Calculated properties

Compound	Symmetry	System	Method	Remark	Result	measured
Au4 La3 Pr2	P63/mcm	-	r²SCAN	-	density 9.56 g cm⁻³; energy relative to the most stable decomposition products 80 meV atom⁻¹; electronic DOS g(EF) 0.97 per eV per atom	-
LaGd7Be4O16	P1	-	r²SCAN	the magnetic order is undecided	largest atomic magnetic moment 6.87 μB; magnetization 0.25 T; FM stabilisation energy against the most favourable competing order -2 meV per magnetic atom	-
Ge1 Te1 U1	I4/mmm	-	r2SCAN+rVV10	-	magnetic moment 0.0 Bohr magnetons per atom	-
Co1 K1 O2	P3221	-	r2SCAN+U	-	volume per atom 15 Å^3/atom	Co1 K1 O2 (P4/nmm): volume = 14.36 Å³/atom (diffraction)
F4 V1	Pmna	-	r2SCAN+rVV10	-	E_f -3.1 eV per atom	F4 V1 (P21/c): formation enthalpy = -321 kcal/mol, or -2.78 eV/atom (298 K)
Cd1 Cl2 Cs2 O6 V2	Cm	-	r²SCAN	-	volume per atom 21 Å^3/atom	-
Ca1 Hf1 N2	P63/mmc	-	HSE	-	magnetic moment 0.0 Bohr magnetons per atom	-
collapsed tetragonal CaFe2As2	-	spin polarisation off	r²SCAN	-	bulk elastic modulus 95 GPa	-
orthorhombic SnSe	Pnma	-	r²SCAN	-	density 5.57 g cm⁻³; energy relative to the most stable decomposition products 28 meV atom⁻¹; atomisation energy per atom 3.32 eV per atom	density = 6.18 g/cm³ (orthorhombic), cohesive energy = 619 kJ/mol (heats of formation)
NaAgHgO2	Cc	-	r2SCAN+rVV10	-	energy relative to the most stable decomposition products 51 meV atom⁻¹	-
Cr3 F8	P-1	-	r2SCAN+U	-	E_f -2.9 eV per atom	-
Ag1 Br2 Cs2 I1	Cmc21	-	HSEsol	-	calculated E_gap 3.4 eV	Ag1 Br2 Cs2 I1 (Pnma): optical gap = 3.53 eV (powder, UV-vis spectrum)